According to GGA-PBEsol, tetragonal Cr1 N2 Ti1 [P4/mmm, #123] has a theoretical bandgap of 0.00 eV.
According to r2SCAN+D3(BJ)-ATM, Li3AlGa2S6 [C2] has an average electron effective mass of 0.26 m₀.
At the DFT-LDA level, the (001) surface of Ru3Co [C2/m] (4.6 Å film) (remark: doubtful: it includes the strain energy of another functional's geometry) shows a specific surface energy of 3.50 J/m².
At the PBE0 level, a neutral missing Mg atom (v_Mg) in cubic perovskite potassium trifluoromagnesate (40-atom cell) shows a theoretical HOMO-LUMO gap of 0.000 eV, a total spin magnetic moment of the cell of 2 μB and a largest atomic spin magnetic moment of 0.256 μB.
According to r2SCAN meta-GGA, Se substituting for As (Se_As) in hexagonal As2 C1 Ca2 Y2 [P-6m2, #187] (25% Se) (remark: doubtful) has a density of states N(E) averaged over approximately EF ± 0.4 eV of 0.274 states/eV per atom.
According to GGA-PBEsol, a neutral Mg-on-Ge antisite (Mg_Ge) in trigonal magnesium germanium nitride [P3m1, #156] (36-atom cell) has a max. displacement of host atoms of 0.180 angstrom.
At the optB88-vdW level, a sheet of 3R-WS2 [R3m] (1 layer) shows a valence band maximum below the vacuum level of 5.93 eV. Experimentally, WS2 (R3m) has an ionisation energy of 5.74 eV (film, 1 layer).
At the vdW-DF level, the (001) face of orthorhombic Co1 P1 W1 [Pnma, #62] (13.4 Å film) shows a specific surface energy of 2.22 J/m².
According to HSE06 hybrid DFT, the (11-20) face of trigonal ordered AlP0.5As0.5 [P3m1, #156] (9.9 Å film) has a theoretical smallest valence-to-conduction band gap at the same k-point of 2.527 eV.
At the HSE06@PBE level, the (11-20) surface of rhombohedral BiAlO3 [R3c] (10.8 Å film) shows an EA of 3.12 eV.
At the r2SCAN meta-GGA level, the (100) face of PbFCl-type zirconium oxide sulfide (7.2 Å film) shows a theoretical smallest valence-to-conduction band gap at the same k-point of 2.198 eV.
According to r2SCAN meta-GGA, the (100) surface of InAlP2 [P-4m2] (14.0 Å film) has a specific surface energy of 0.85 J/m².
At the HSE06@PBE level, triclinic Br7 Cl1 Hf1 Zr1 [P1, #1] shows a theoretical bandgap of 4.20 eV.
At the PBE+D3(BJ) level, the (010) surface of PbSn3O8 [Cmmm] (3.5 Å film) (remark: doubtful: it includes the strain energy of another functional's geometry) shows a specific surface energy of 1.42 J/m².
According to GGA-PBE, In4AsN2Sb [Pmm2] has a theoretical bandgap of 0.00 eV.
According to optB88-vdW, the (001) surface of PtAs2 [C2/m] (11.0 Å film) has a work function of 4.63 eV.
At the GGA-PBE level, the (001) face of FeSi-type rhodium monogermanide (9.7 Å film) shows a density of states N(E) averaged over approximately EF ± 0.2 eV of 0.542 states/eV per atom.
According to r2SCAN meta-GGA, cubic lanthanum sesquioxide [Ia-3, #206] has a formation energy per atom of -3.68 eV per atom. Experimentally, La2O3 (A-type hexagonal, P-3m1) has a formation enthalpy of -1793.7 kJ/mol.
According to GGA-PBE, Bi substituting for Nb (Bi_Nb) in tetragonal niobium(IV) oxide [I4_1/a, #88] (1 in 8) has a length of lattice vector a of 9.797 angstrom, a length of lattice vector c of 6.262 angstrom, an average distance from the dopant site to its 6 nearest neighbors of 2.304 angstrom and an atomic volume change ΔΩ/Ω0 of 5.423 %.
According to LDA (VWN), monoclinic Al2 Ga1 Li3 O6 [C2/m, #12] has a theoretical bandgap of 4.89 eV.
According to SevenNet-0 (machine-learned potential), O substituting for F (O_F) (next to 1 Hg) in tetragonal Cs2 F4 Hg1 [I4/mmm, #139] (under -1.5% of biaxial strain in the (001) plane (on the ordered crystal's own axes), 1 in 20) (remark: doubtful: it relaxed to a cell whose proportions differ from the given one's by over 8%) has an energy of substitution of 3.19 eV.
At the GGA-PBE level, the (100) surface of orthorhombic MgSiN2 [Pna21] (8.0 Å film) shows a valence band maximum below the vacuum level of 4.78 eV.
At the r2SCAN meta-GGA level, a neutral Sb vacancy (next to 6 Te) in a sheet of Sb2SeTe2 (35-atom cell) (remark: doubtful) shows a total spin magnetic moment of the cell of 1 μB.
At the GGA-PBEsol level, CuNi3 [Pm-3m] shows a Hill-averaged Poisson ratio of 0.311, a longitudinal wave speed cL in a polycrystal of 5.997 km s⁻¹, a vt (polycrystal) of 3.144 km s⁻¹ and a Debye temperature from elastic constants of 476.8 K.
According to r2SCAN meta-GGA, monoclinic Mo1 O5 Zr1 [Pm, #6] has an average volume per atom of 13.6 Å^3/atom.
According to r2SCAN meta-GGA, the (10-11) surface of hexagonal GeSb2Te4 [R-3m] (7.5 Å film) has a work function of 5.01 eV.
According to GGA-PBE, tetragonal Al2 Nb1 Ru4 Ti1 [P4/mmm, #123] (remark: doubtful) has a density of states N(E) averaged over approximately EF ± 0.4 eV of 0.467 states/eV per atom.
At the GGA-PBEsol level, the (010) face of monoclinic Al1 Cu2 In1 O4 [C2/m, #12] (4.6 Å film) shows an EA of 4.27 eV.
According to SevenNet-l3i5 (machine-learned potential), the (100) surface of TiNbGeSi3 [C2] (6.3 Å film) has a specific surface energy of 1.68 J/m².
At the GGA-PBE level, the (010) surface of monoclinic ZrO2 [P21/c] (5.2 Å film) shows a specific surface energy of 2.15 J/m². In experiments on ZrO2 (monoclinic, P21/c), the mean surface energy is 1.9 J/m² (surface enthalpy, derived from experimental data).
According to DFT-LDA, a neutral missing N atom (v_N) (site 2 of 6) in monoclinic Ga5 In1 N6 [Cm, #8] (36-atom cell, from the pure elements) (remark: doubtful: it includes the strain energy of another functional's geometry) has a formation energy of 4.16 eV.
At the GGA-PBEsol level, As substituting for S (As_S) in B1 lead monosulfide (1 in 16) shows an energy of substitution of 1.66 eV.